DFT results

According to rev-vdW-DF2, Al2B2N3P (space group #25) has a density of states within about 0.2 eV of the Fermi level of 0.180 states/eV per atom.
At the DFT-PBEsol level, Mg5ZnO6 (space group #123) shows a shear modulus (Hill average) of 115.8 GPa, a Young's modulus (Hill average) of 281.6 GPa, an elastic constant C11 of 330.7 GPa, an elastic constant C12 of 61.75 GPa and an elastic constant C13 of 102.8 GPa.
According to DFT-PBEsol, Pd6AlBi (space group #123) (remark: doubtful) has a density of states within about 0.2 eV of the Fermi level of 0.314 states/eV per atom.
At the PET-OMAD-S (machine-learned potential) level, In4NAs3 (space group Amm2) shows a formation energy of 0.0 eV per atom.
At the rev-vdW-DF2 level, PbMnTiO4 (space group #107) shows a volume of 13 Å³ per atom.
At the PW91 level, a sheet of ordered MoSe1.75S0.25 (biaxial in-plane strain ε = +1%) shows a hole mass (harmonic mean over directions) of 0.630 m_e.
According to optB88-vdW, CuCoPtNi (space group #47) has a magnetic moment of 0.7 μB per atom.
At the DFT-PBE level, tetragonal BaTiO3 (space group P4mm) shows a formation energy of -3.1 eV per atom. Experiment gives it a formation enthalpy of -1659.8 kJ/mol, or -3.4405 eV/atom (298 K).
At the PW91 level, ordered Rb0.5Li0.5Au (space group #123) (at a pressure of 2 GPa) shows a density of states within about 0.2 eV of the Fermi level of 0.211 states/eV per atom.
At the DFT-PBEsol level, FeI2 (space group P-3m1) shows a calculated band gap of 0.0 eV.
According to DFT-PBE, InS (space group #58) has a calculated band gap of 1.5 eV. In experiments on it, the band gap is 1.9 eV (single crystal, 300 K, optical measurements).
At the DFT-PBE level, MnAl (space group #221) shows a density of states within about 0.2 eV of the Fermi level of 1.000 states/eV per atom, a mean Fermi velocity of 2.603 10⁵ m/s, a spin polarisation near the Fermi level of -81.16 %, a largest spin moment on one atom of 1.866 μB, a Drude plasma energy (mean over directions) of 4.608 eV and a resistivity times mean free path, ρλ (mean over directions) of 8.479 10⁻¹⁶ Ω m². In experiments on MnAl (τ, P4/mmm), the ordered moment is 1.94 μB (for Mn).
At the DFT (LDA) level, HNiO2 (space group Cmcm) shows a volume of 7 Å³ per atom.
At the DFT-PBE level, InGaAsSb (space group #25) (at a pressure of 6 GPa) shows a calculated band gap of 0.0 eV.
At the DFT-PBE level, Mg3Au (space group #194) shows a formation energy of -0.4 eV per atom.
According to LAK, ZrTa3Nb4N8 (space group #156) (+0.5% isotropic strain within the (0001) plane) has a density of states within about 0.4 eV of the Fermi level of 0.219 states/eV per atom.
At the DFT-PBE level, IrCo (space group #166) (-0.8% uniaxial strain parallel to [11-20]) (remark: not the ground state) shows a volume of 13 Å³ per atom.
At the DFT-r2SCAN level, Al3As2Sb (space group I-4m2) (remark: doubtful) shows an electron effective mass of 0.34 electron masses.
At the DFT-PBEsol level, CuAlAsCl (space group R3m) (+2.4% biaxial strain in the (0001) plane) shows an electron effective mass of 0.18 electron masses.
At the DFT-PBE level, MnNiO2 (space group P2/m) shows a lattice constant a of 3.025 Å, a lattice constant b of 3.089 Å, a lattice constant c of 4.296 Å, a density of 6.025 g/cm³, a mean distance to the nearest neighbour of 2.148 Å and a β of the conventional cell of 90.55 °.
At the DFT-PBE level, InAl2P3 (space group #36) shows a lattice constant a of 11.95 Å, a lattice constant b of 6.903 Å, a lattice constant c of 6.542 Å, a density of 3.220 g/cm³, a mean distance to the nearest neighbour of 2.411 Å and a shortest distance from Al to its first shell of neighbours of 2.377 Å.
According to DFT-PBE, PbRuPAs (space group P3m1) has a volume of 25 Å³ per atom.
According to DFT-PBEsol, Fe2PdMn (space group #156) ((0001)-plane biaxial strain: +2%, cell clamped out of plane) (remark: not the ground state; doubtful) has a mean distance to the nearest neighbour of 2.448 Å, a shortest distance from Mn to its first shell of neighbours of 2.341 Å and a longest distance from Mn to its first shell of neighbours of 2.631 Å.
At the PBE+D3(BJ) level, ordered In0.5Ga0.5Se (space group #187) shows a bulk modulus of 29 GPa.